Computed values

VRh2Pd (P4/mmm)
functional: r2SCAN
volume: 13.7 Å³ per atom

C2NbTa (R-3m)
functional: r2SCAN-L
volume: 11.3 Å³ per atom

GaInNSb (P4/nmm)
functional: PBEsol
volume: 20.0 Å³ per atom

NaCl-type CdSe
functional: PET-OMat-S (machine-learned potential)
volume: 23.7 Å³ per atom
measured: CdSe (P63mc): volume 28.05 Å³/atom (diffraction)

F6TaTl (Fm-3m)
functional: SevenNet-l3i5 (machine-learned potential)
volume: 26.3 Å³ per atom

Ag2BiCl6Tl (R3), biaxial ε_∥ = +2%, (0001) plane
functional: r2SCAN
volume: 28.6 Å³ per atom

Hg3SeTe3Zn (Pmm2)
functional: PET-MAD-S 1.6+D3(BJ) (machine-learned potential)
volume: 31.6 Å³ per atom

AlNbO4 (Cmmm)
functional: r2SCAN
volume: 10.3 Å³ per atom

AgCu (P63/mmc)
functional: PET-OMat-S (machine-learned potential)
volume: 17.0 Å³ per atom

Ca3Mg (P-6m2)
functional: LDA
volume: 34.4 Å³ per atom

CoRh4 (I4/m)
functional: r2SCAN+rVV10
volume: 13.2 Å³ per atom

Br6Mo (P-31m), under 3 GPa pressure
functional: HSE06+D3(BJ)
volume: 24.6 Å³ per atom